First-principles data

[r²SCAN+rVV10] As1 Mg1 Pd3 (Pnma): shear modulus = 26 GPa, Young's modulus = 73 GPa
[r2SCAN meta-GGA] Ge1 Se1 Th1 (I4/mmm): net magnetic moment = 0.00 μB/atom
[HSE06 hybrid DFT] Al3 B1 N4 (P1), spin polarisation off: calculated least direct gap = 5.20 eV, density = 3.17 g/cm³
[r²SCAN+U] MnIn2F6 (Pnma): net magnetic moment = 0.00 μB/atom
[HSE06 hybrid DFT] Al2 Se2 Te1 (I4₁md): calculated least direct gap = 3.28 eV
[HSE06 hybrid DFT] Ag2HgSI2 (Cmc21): calculated least direct gap = 2.27 eV
[r²SCAN+rVV10] Li1 N4 Re1 Sr2 (P2₁/m): shear modulus = 47 GPa, Young's modulus = 120 GPa
[r²SCAN+rVV10] Al2 Pb1 Te4 (P4/nbm): formation energy = -0.51 eV/atom
[r²SCAN+rVV10, at 300 K with vibrations] CdTe (cadmium telluride): volume at 300 K with vibrations by r2SCAN = 34.81 Å³ per atom; vs experiment: volume = 34.01 Å³/atom (diffraction)
[r2SCAN meta-GGA] Ba2 Nb10 O30 Sr3 (P1): density = 5.14 g/cm³, energy above competing phases = 32 meV/atom, cohesive energy = 6.63 eV/atom
[r2SCAN meta-GGA] Ga1 Mg1 N1 O1 (Pca2₁): shear modulus = 74 GPa, Young's modulus = 191 GPa
[r²SCAN, intrinsic part, bands filled at 300 K] Pt4Si (P4/nmm): spin Hall conductivity in r2SCAN with the spin along its own flow = 193 ħ/e S/cm, spin Hall conductivity in r2SCAN = 821 ħ/e S/cm
[r2SCAN meta-GGA] PrNiP (P63/mmc): density = 6.85 g/cm³, energy above competing phases = 11 meV/atom, states at Fermi level = 0.64 per eV per atom
[r2SCAN meta-GGA] InIr2O6 (P21/m), (111) surface: surface energy = 1.29 J/m2
[r2SCAN meta-GGA] Ba3 Lu4 O9 (R32), (011̄2) surface plane: surface energy = 0.95 J/m2
[PBE0] SrSc₂O₄ (strontium scandate) (Cmcm): calculated least direct gap = 5.35 eV, calculated band gap with spin-orbit coupling = 5.24 eV, density = 4.57 g/cm³, energy above competing phases = 34 meV/atom; vs experiment: SrSc2O4 (Pnma): density = 4.59 g/cm³
[r²SCAN+rVV10] In3 Mg1 Sc4 (I4/mmm), spin polarisation off: formation energy = -0.45 eV/atom
[DD-RSH-CAM with spin-orbit coupling] HfSnO4 (Cmmm): calculated band gap = 5.46 eV
[r²SCAN+rVV10] Li2 Ni12 P7 (P6̄): shear modulus = 53 GPa, Young's modulus = 144 GPa
[r2SCAN meta-GGA] Au1 In1 Zr1 (F4̄3m): lattice thermal conductivity along a at 300 K by the Boltzmann equation in r2SCAN = 12.75 W/(m K), lattice thermal conductivity along b at 300 K by the Boltzmann equation in r2SCAN = 12.75 W/(m K), lattice thermal conductivity along c at 300 K by the Boltzmann equation in r2SCAN = 12.75 W/(m K), free path beyond which half of the heat is carried at 300 K by the Boltzmann equation in r2SCAN = 73.0 nm, mean lattice thermal conductivity with one isotope of each element at 300 K by the Boltzmann equation in r2SCAN = 12.86 W/(m K), share of the heat-carrying phonons' scattering that is by four-phonon collisions at 300 K by the Boltzmann equation in r2SCAN = 6.0 %
[r2SCAN meta-GGA] Ba4 O3 (R3̄m): density = 5.40 g/cm³, energy above competing phases = 57 meV/atom, cohesive energy = 4.70 eV/atom, states at Fermi level = 0.40 per eV per atom
[r²SCAN+rVV10] Al4 O8 Ti1 (C2/m): volume = 10.1 Å³/atom
[TASK] Ac1 Ag1 Se2 (P2₁/c): calculated band gap = 2.00 eV
[r2SCAN meta-GGA] Ag2AlBSe4 (I-4): lattice thermal conductivity in its best direction at 300 K by the Boltzmann equation in r2SCAN = 0.79 W/(m K)
[r²SCAN+rVV10] Ga1 In2 (I4/mcm): density = 7.11 g/cm³, cohesive energy = 2.73 eV/atom, states at Fermi level = 0.38 per eV per atom
[r2SCAN meta-GGA] Cd1 La1 O1 (P4/nmm): density = 6.12 g/cm³, energy above competing phases = 75 meV/atom, cohesive energy = 4.75 eV/atom, states at Fermi level = 0.43 per eV per atom
[r²SCAN+rVV10] SbSeS5 (P1): net magnetic moment = 0.00 μB/atom
[r2SCAN meta-GGA] magnesium aluminate spinel (Fd3̄m): net magnetic moment = 0.00 μB/atom
[r2SCAN meta-GGA] Bi1 Ca1 Cu1 (P6₃/mmc): density = 6.97 g/cm³, energy above competing phases = 51 meV/atom, cohesive energy = 3.33 eV/atom, states at Fermi level = 0.03 per eV per atom
[HSE06 hybrid DFT] I4 Sn1 Sr1 (C2/m): volume = 48.8 Å³/atom
[PET-MAD, by classical dynamics at 300 K] C1 Lu2 N2 O2 (P3̄m1), temperature: 1600: linear thermal expansion at 300 K in dynamics under a universal potential = 9.8 10⁻⁶/K
[phonons alone in r²SCAN, at 300 K] Bi1 Sc6 Se5 (C2/m): mean free path of electrons at 300 K in r2SCAN = 2.5 nm